LiNbB4 in P6/mmm was studied in DFT-r2SCAN, where its volume per atom equals 9 A^3/atom.
A (120)-oriented surface of CdSnO3 in Pnma was studied in DFT-r2SCAN, where its surface energy equals 1.4 J/m^2.
A (11-24)-oriented surface of CaO in P63/mmc was studied in DFT-r2SCAN, where its surface energy equals 1.3 J/m^2. When CaO (Fm-3m) is measured, the mean surface energy is 1.31 J/m² (296 K, total surface energy, heat of solution).
Within DFT-r2SCAN, a (01-15)-oriented surface of Mg6SnO3 in P-3m1 is found to have an electron work function of 3.1 eV.
Na2PbNiO4 in C2/c was studied in r²SCAN+U, where its formation energy equals -1.5 eV/atom.
Within DFT-r2SCAN, a (111)-oriented surface of RbBaSb in F-43m is found to have a surface energy of 0.2 J/m^2.
Within Boltzmann equation in r²SCAN, ScGa2O4 in C2/m (temperature: 300) is found to have an average lattice thermal conductivity at 300 K from the Boltzmann transport equation with r2SCAN of 19.17 W/(m K), a κ_lat along the lowest-conductivity axis (T = 300 K, r²SCAN) of 8.69 W/(m K), a maximum-to-minimum directional phonon thermal conductivity ratio at 300 K from the r²SCAN functional of 4, a mean relative phonon linewidth at 300 K (r2SCAN) of 1.0 % and a proportion of κ_L due to wave-like phonon tunnelling at 300 K (Boltzmann equation, r2SCAN) of 1.36 %.
CdO in Fm-3m was studied in DFT-HSE06, where its computed energy gap equals 0.9 eV. In the lab, it shows a band gap of 0.84 eV (100 K, thermoreflectance).
A (10-10)-oriented surface of Si19As4 in P3m1 was studied in DFT-r2SCAN (remark: may be polar), where its surface energy equals 1.4 J/m^2.
YTaOsPtSb2 in Pmn21 was studied in r²SCAN with the gap of HSE06, with independent particles, where its extinction coefficient k of the film at 365 nm equals 2.50 and its index of refraction of the film at 365 nm equals 3.91.
Within HSEsol, BaYAlTiO6 in Cm is found to have a computed energy gap of 3.7 eV.
MgSb2 in I4122 (temperature: 900, bands: hse06, carriers: electrons, doping: 19) was studied in AMSET without the carriers' screening of phonons (r²SCAN's bands fitted to HSE06's, with spin-orbit coupling), where its thermoelectric power from AMSET for 10¹⁹ electrons/cm³ at 900 K equals -442 μV/K, its peak n-type thermoelectric power factor S²σ at 900 K from AMSET equals 64.5 μW/(cm K²), its maximum n-type power factor along the best axis at 900 K (AMSET) equals 79.9 μW/(cm K²), its ratio of the maximum n-type power factor along the best axis to the worst-axis power factor at the same carrier concentration (AMSET, 900 K) equals 2.4 and its peak dimensionless figure of merit for electron carriers at 900 K with an assumed phonon thermal conductivity κ_ph equals 2.08.
Within r²SCAN+rVV10, Ba5SrTe2O12 in I41/a is found to have a density of 6.23 g/cc, an E_compound − E_competing phases of 18 meV atom⁻¹ and an atomisation energy per atom of 5.21 eV/atom.
Within DFT-r2SCAN, a (11-2)-oriented surface of Y4Si3H4Br4F10 in C2/m (remark: may be polar) is found to have a surface energy of 0.3 J/m^2.
Within DFT-r2SCAN, CaTiO3 in R3c is found to have a formation energy of -3.5 eV/atom. Experimentally, CaTiO3 (Pnma) has a formation enthalpy of -1658.5 kJ/mol (298 K).
V2BN in Cmcm was studied in DFT-r2SCAN, where its shear modulus G equals 220 GPa and its Young's modulus (Y) equals 518 GPa.